formula & symmetry & system & theory & remark & result & measured \\
\hline
silver nickelate & C2/c & - & GGA-PBEsol & - & density of states within about 0.2 eV of the Fermi level 0.409 states/eV per atom; spin polarisation near the Fermi level 39.08 %; largest spin moment on one atom 0.600 μB & AgNiO2 (2H delafossite, charge-ordered tripled cell, P6322): ordered moment 1.552 μB (for Ni, 4 K, neutron powder diffraction) \\
CoCu$_2$O$_3$ & Cmmm & - & r²SCAN & not the ground state & density of states within about 0.2 eV of the Fermi level 0.400 states/eV per atom; spin polarisation near the Fermi level -11.13 %; largest spin moment on one atom 2.601 μB & - \\
strontium copper oxychloride & I4/mmm & same cell size and shape as Ca$_2$CuO$_2$Cl$_2$ & LAK & - & density of states within about 0.2 eV of the Fermi level 0.110 states/eV per atom & - \\
Ag2PtCu4Al3 & P3m1 & - & r²SCAN+rVV10 & - & density of states within about 0.2 eV of the Fermi level 0.336 states/eV per atom & - \\
TiNbCo$_6$ & Fm$\bar{3}$m & - & GGA-PBEsol & - & density of states within about 0.2 eV of the Fermi level 1.160 states/eV per atom; shear modulus (Hill average) 134.6 GPa; Young's modulus (Hill average) 342.7 GPa; elastic constant C11 369.4 GPa; elastic constant C12 192.4 GPa; elastic constant C44 178.4 GPa & - \\
aluminum & Im$\bar{3}$m & at 2.5 GPa & HSE & - & density of states within about 0.2 eV of the Fermi level 0.347 states/eV per atom; mean Fermi velocity 18.54 10⁵ m/s & - \\
Ca$_2$YSe$_3$ & P$\bar{3}$m1 & same cell size and shape as Ca$_2$YS$_3$ & HISS & - & density of states within about 0.2 eV of the Fermi level 0.183 states/eV per atom; shear modulus (Hill average) 54.81 GPa; Young's modulus (Hill average) 139.5 GPa; elastic constant C11 172.5 GPa; elastic constant C12 54.87 GPa; elastic constant C13 79.42 GPa & - \\
In2GaSbAs4 & I-42m & on the lattice of In2GaAlAs4 & GGA-PBEsol & - & density of states within about 0.2 eV of the Fermi level 0.279 states/eV per atom & - \\
TiTaMoCo & Imm2 & - & DFT-LDA & - & density of states within about 0.2 eV of the Fermi level 1.340 states/eV per atom; mean Fermi velocity 2.301 10⁵ m/s; largest spin moment on one atom 0.000 μB & - \\
B20 chromium monogermanide & - & under uniaxial strain of +1.5% in the [111] direction & HSE & - & density of states within about 0.2 eV of the Fermi level 0.383 states/eV per atom; spin polarisation near the Fermi level -8.79 %; largest spin moment on one atom 3.669 μB; energy relative to the unstrained cell -4.513 meV/atom; uniaxial stress, positive in tension -0.770 GPa & - \\
Ni$_7$Cu$_2$ & P$\bar{3}$1m & - & HSE & doubtful: the cell isn't fully relaxed & density of states within about 0.2 eV of the Fermi level 0.350 states/eV per atom; spin polarisation near the Fermi level -28.33 %; largest spin moment on one atom 1.004 μB & - \\
Au2In3Sn2 & I4mm & - & GGA-PBEsol & - & density of states within about 0.2 eV of the Fermi level 0.443 states/eV per atom & - \\